First-principles data

When zinc-blende aluminum monophosphide (F-43m, #216) is calculated with DFT-PBE, the computed maximum gap around the Fermi energy is 1.591 eV and the computed gap between the highest occupied and lowest unoccupied levels is 1.591 eV. Measurements on it find a band gap of 2.45 eV (300 K). When an Al-on-Ge substitution (site 2 of 2) in Ge3SiO8 (C2, #5) (1 of 6 replaced) is calculated with DFT-PBEsol, the computed maximum gap around the Fermi energy is 3.757 eV and the computed gap between the highest occupied and lowest unoccupied levels is 0.066 eV. When a neutral Te vacancy defect (next to 3 Mo) in WMoTe4 (P-6m2, #187) (simulation box of 24 atoms) is calculated with HSE06@PBE, the computed maximum gap around the Fermi energy is 0.628 eV and the computed gap between the highest occupied and lowest unoccupied levels is 0.628 eV. We ran DFT-PBEsol on a neutral Sc vacancy defect (site 2 of 2) in Sc2In2AlN5 (Imm2, #44) (simulation box of 30 atoms) and found that its computed maximum gap around the Fermi energy is 1.474 eV and its computed gap between the highest occupied and lowest unoccupied levels is 0.000 eV. When LiCuAl10O16 (P2/m) is calculated with PBE+D3, the computed maximum gap around the Fermi energy is 0.656 eV and the computed gap between the highest occupied and lowest unoccupied levels is 0.598 eV. When a neutral Se vacancy defect (site 2 of 3) in WMo3S5Se3 (Cm, #8) (simulation box of 24 atoms) is calculated with HSE06@PBE, the computed maximum gap around the Fermi energy is 0.777 eV and the computed gap between the highest occupied and lowest unoccupied levels is 0.777 eV. We ran DFT-r2SCAN on Cd substituting for In in InGa3Se3S (P3m1) (1 in 4) and found that its computed maximum gap around the Fermi energy is 0.968 eV and its computed gap between the highest occupied and lowest unoccupied levels is 0.000 eV. We ran DFT (LDA) on an I-on-Se substitution (site 2 of 3) in Zn2SeTe (P3m1, #156) (1 of 9 replaced) and found that its computed maximum gap around the Fermi energy is 0.389 eV and its computed gap between the highest occupied and lowest unoccupied levels is 0.000 eV. In the lab, undoped ZnSe0.5Te0.5 (alloy, F-43m) shows a band gap of 2.3 eV. We ran r2SCAN+rVV10 on InGa3Se4 (P3m1, #156) and found that its computed maximum gap around the Fermi energy is 1.030 eV and its computed gap between the highest occupied and lowest unoccupied levels is 1.030 eV. We ran DFT-HSE06 on rutile tin(IV) oxide (P42/mnm, #136) and found that its computed maximum gap around the Fermi energy is 2.834 eV and its computed gap between the highest occupied and lowest unoccupied levels is 2.834 eV. Measurements on it find a band gap of 3.6 eV (bulk). We ran PBE0@PBE on H2CdO2 (P-3m1) (under +1% of biaxial strain in the (0001) plane (on the ordered crystal's own axes)) and found that its computed maximum gap around the Fermi energy is 3.967 eV and its computed gap between the highest occupied and lowest unoccupied levels is 3.967 eV. As measured, H2CdO2 (P-3m1) has a band gap of 4.45 eV (nanostructure, 40 nm, optical absorption). When neutral interstitial Te in B1 lead monotelluride (simulation box of 32 atoms) is calculated with DFT-r2SCAN, the computed maximum gap around the Fermi energy is 0.556 eV and the computed gap between the highest occupied and lowest unoccupied levels is 0.556 eV. In experiments on undoped PbTe (rock salt, Fm-3m), the band gap is 0.19 eV (4 K, earlier experiment). We ran PBE+D3(BJ) on ZrSn2S5Se (P3m1, #156) and found that its computed maximum gap around the Fermi energy is 0.570 eV and its computed gap between the highest occupied and lowest unoccupied levels is 0.570 eV. When lanthanum sesquioxide (C2/m, #12) (biaxially strained by -4.5% in the (11-20) plane) is calculated with PBEsol0, the computed maximum gap around the Fermi energy is 5.679 eV and the computed gap between the highest occupied and lowest unoccupied levels is 5.679 eV. Experiment gives unstrained La2O3 (P-3m1) a band gap of 5.5 eV. We ran PBE0 on Se substituting for Br in VBrCl (Cm) (1 in 12) and found that its computed maximum gap around the Fermi energy is 2.333 eV, its computed gap between the highest occupied and lowest unoccupied levels is 1.917 eV, its total spin magnetic moment of the cell is 1 μ_B and its maximum local spin moment is 2.467 μ_B. When a Ge-on-Sn substitution in beta-tritin tetranitride (1 of 12 replaced) is calculated with PW91, the computed maximum gap around the Fermi energy is 0.264 eV and the computed gap between the highest occupied and lowest unoccupied levels is 0.264 eV. Experiment gives undoped Sn3N4 (Fd-3m) a band gap of 1.6 eV (powder, soft X-ray absorption and emission spectroscopy).